{"compound": "tetragonal Y2O2Te (yttrium oxytelluride)", "space_group": "I4/mmm", "system": "(001) slab", "method": "r2SCAN", "specific surface energy [J m⁻²]": 0.7}
{"compound": "Rb7Al6Si6", "space_group": "Fmmm", "method": "PBEsol", "magnetization M [μB per atom]": 0.0}
{"compound": "La2Ti2O7", "space_group": "P21", "method": "r2SCAN", "theoretical density [g cm⁻³]": 5.76, "formation energy ΔEcp relative to the most competing phases [meV atom⁻¹]": -27, "atomisation energy per atom [eV per atom]": 7.01, "experiment": "density 5.6 g/cm³"}
{"compound": "monoclinic Cr2Ag3O8", "space_group": "P21/c", "method": "r2SCAN", "atomic volume [Å3/atom]": 14}
{"compound": "rhombohedral TiSc3As4", "space_group": "R-3m", "system": "(11-20) slab", "method": "r2SCAN", "Ead (intact H2, r2SCAN) [eV]": -0.30}
{"compound": "Cs2KIn4B4N4", "space_group": "P-6m2", "method": "r2SCAN+rVV10", "modulus of rigidity [GPa]": 23, "Young's modulus (Y) [GPa]": 59}
{"compound": "monoclinic FeAl (iron monoaluminide)", "space_group": "P21/m", "method": "r2SCAN", "atomic volume [Å3/atom]": 13, "experiment": "FeAl (Pm-3m): volume 12.32 Å³/atom (diffraction)"}
{"compound": "cadmium silicon phosphide chalcopyrite", "system": "(110) slab", "method": "r2SCAN", "ionization potential (semilocal DFT) [eV]": 5.56, "electron affinity (semilocal DFT) [eV]": 3.96}
{"compound": "moganite (SiO2)", "space_group": "C2/c", "system": "interstitial He", "method": "r2SCAN", "binding energy of a single interstitial He atom [eV]": -0.33, "relaxation volume of one He interstitial [Å^3]": 9.9, "net cell magnetic moment change ΔM for one added He atom [μB]": 0.00}
{"compound": "NiZnSi", "space_group": "F-43m", "system": "(210) surface, no spin", "method": "r2SCAN", "WF [eV]": 4.7}
{"compound": "cubic Co2Ni7O9", "space_group": "Fm-3m", "method": "r2SCAN", "B0 [GPa]": 213}
{"compound": "triclinic TlNaKRbF6", "space_group": "P-1", "method": "HSEsol", "atomic volume [Å3/atom]": 17}
{"compound": "Zn3BeTe4", "space_group": "I-42m", "method": "r2SCAN+rVV10", "formation enthalpy [eV per atom]": -0.5}
{"compound": "Ti12GeW2O32", "space_group": "C2", "method": "r2SCAN with spin-orbit coupling", "Rashba-like share of the spin pattern at the bottom of the conduction band (r2SCAN meta-GGA) [%]": 35, "r²SCAN single-axis weight of the spin polarisation at the bottom of the conduction band [%]": 70, "overall proportion of CBM spin polarization along one axis from r2SCAN [%]": 69, "r2SCAN VBM valley splitting [meV]": 0.000}
{"compound": "tetragonal BiAlNb6", "space_group": "P4/nmm", "method": "r2SCAN", "modulus of rigidity [GPa]": 28, "Young's modulus (Y) [GPa]": 76}
{"compound": "tetragonal Sn7Te8", "space_group": "P4/mmm", "system": "(101) slab", "method": "r2SCAN+rVV10", "WF [eV]": 4.6}